Compound; Symmetry; System; lab value; Functional; Remark; Result
Sc4AsTe3; Cmmm, No. 65; Sb_As, 1 out of 4; -; r2SCAN; -; "unit-cell parameter a 8.279 Å; unit-cell parameter b 11.65 Å; c lattice constant 4.089 Å; mean distance between the dopant and its 6 nearest neighbours 2.891 Å; relative change in volume per atom 1.383 %"
Mo6Cr7; R-3m; (10-11) surface, 8.2 Å film; -; HSE06; -; calculated band gap 0.00 eV
HfPtGe; P-62m, No. 189; -; -; PET-OMat-S (machine-learned potential); doubtful: the cell is unstable against strain in DFT; bulk modulus B_0 165 GPa
Sr2Ca2Mg(110) surface; I4/mmm, No. 139; film thickness 14.7 Å; -; r2SCAN+SOC; -; density of states N(E) averaged over approximately E_F ± 0.2 eV 1.020 states/eV per atom
Mn5Ni; P-62m; -; -; MEAM (force field); -; "elastic stiffness coefficient c44 38.34 GPa; ν_H 0.356; aggregate compressional wave velocity V_P 5.160 km s⁻¹; transverse wave speed c_T in a polycrystalline solid 2.441 km s⁻¹; θ_D from elastic constants 354.8 K"
Sc2C3N6; R32, No. 155; -; -; PBEsol; doubtful; m_e* 0.91 m0
Ti3MoGa2(100) surface; Cmmm, No. 65; film thickness 6.4 Å; -; r2SCAN; -; density of states N(E) averaged over approximately E_F ± 0.2 eV 1.128 states/eV per atom
Mg2Cd2SeTe3; R3m, No. 160; vanadium replacing cadmium (next to 4 Te), 1 out of 8; -; GAM; doubtful: it includes the strain energy of another functional's geometry; substitution energy 1.50 eV
RbK2OsO4(100) surface; I-4m2, No. 119; film thickness 6.3 Å; -; WC; -; net magnetic moment μ 0.12 Bohr magnetons per atom
Yb2FeS4; I41/amd, No. 141; Ag_Fe, 1 out of 4; -; PBEsol; -; "unit-cell parameter a 7.578 Å; c lattice constant 10.75 Å; relative change in volume per atom 1.530 %"
Cd6SSeTe4; Cm, No. 8; Va_Te⁰ (site 2 of 4), calculated in a cell of 24 atoms; -; MN12-SX; -; "calculated widest band gap in the vicinity of the Fermi level 1.365 eV; calculated HOMO-LUMO gap 1.365 eV"
NiCu2Si(100) surface; I-4m2, No. 119; film thickness 3.6 Å; -; r2SCAN; -; surface formation energy 1.56 J/m²
MnTiVSe4; P1, No. 1; Cd_Ti, 1 out of 4; -; r2SCAN; -; calculated HOMO-LUMO gap 0.194 eV
Cd4HgS4Se(010) surface; Cm, No. 8; film thickness 4.2 Å; -; AM05; -; calculated band gap 2.19 eV
Al3AsSb2; Pm, No. 6; Zn_Al (site 4 of 6), 1 out of 12; -; vdW-DF3-opt1; -; "calculated widest band gap in the vicinity of the Fermi level 0.654 eV; calculated HOMO-LUMO gap 0.000 eV"
CaMg8Rh4; C2/m, No. 12; Rh_i⁰, calculated in a cell of 26 atoms; -; r2SCAN; -; largest host-atom relaxation distance 0.370 Å
NiCd3(111) surface; Pm-3m, No. 221; film thickness 7.1 Å; -; PBEsol; -; surface formation energy 0.74 J/m²
TiPt8; I4/mmm, No. 139; -; -; HSE06; -; density of states N(E) averaged over approximately E_F ± 0.4 eV 0.663 states/eV per atom
CoNiCu; P4mm; (110) surface, 5.2 Å film; -; HISS; -; WF 4.27 eV
ZrNi2Sn; P63/mmc, No. 194; -; ZrNi2Sn (Fm-3m): volume = 15.45 Å³/atom (diffraction); MACE-MPA-0 (machine-learned potential); -; atomic volume 16.1 Å3/atom
TaMoSi(010) surface; Ima2, No. 46; film thickness 6.0 Å; -; HISS; -; WF 3.92 eV
TiV2Ir(110) surface; F-43m, No. 216; film thickness 4.3 Å; -; r2SCAN; -; surface formation energy 2.59 J/m²
PdPt2NiGe2; P3m1; (11-20) surface, 8.0 Å film; -; r2SCAN; -; surface formation energy 1.53 J/m²
SmZn2Al2(100) surface; I4/mmm, No. 139; film thickness 8.3 Å; -; PBEsol; not the ground state; net magnetic moment μ 1.18 Bohr magnetons per atom
Rb2TeCl2Br4(101) surface; I4/m, No. 87; film thickness 18.3 Å; -; HSEsol+SOC; -; ionization potential 6.50 eV
CaSb2F12; C2; sheet, 1 layer; -; LDA; -; ionization potential 10.97 eV
Ni2Cu5Al; Pbam, No. 55; -; -; PBEsol; -; density of states N(E) averaged over approximately E_F ± 0.4 eV 0.343 states/eV per atom
LiYF4; I41/a; neutral Y-on-Li antisite, 24-atom cell; undoped LiYF4 (scheelite, I41/a): band gap = 10.3 eV (single crystal); GW (G₀W₀@r2SCAN); -; "calculated widest band gap in the vicinity of the Fermi level 6.718 eV; calculated HOMO-LUMO gap 3.571 eV"
MgZn2Se3(100) surface; I-4m2, No. 119; film thickness 4.0 Å; -; HSE06; -; calculated smallest direct gap 3.539 eV
VRh6Al; P4/mmm; Cu substituting for Rh (site 2 of 2), 1 in 24; -; HSE06; -; substitution energy 0.67 eV
LiZnCl3; -; nanosheet; -; HSE06; -; ionization potential 8.82 eV
4Hb-tantalum diselenide; -; In_Ta (site 1 of 2), 1 out of 16; -; r2SCAN+D3(BJ); -; "unit-cell parameter a 3.497 Å; c lattice constant 25.14 Å; mean distance between the dopant and its 6 nearest neighbours 2.667 Å; relative change in volume per atom 1.456 %"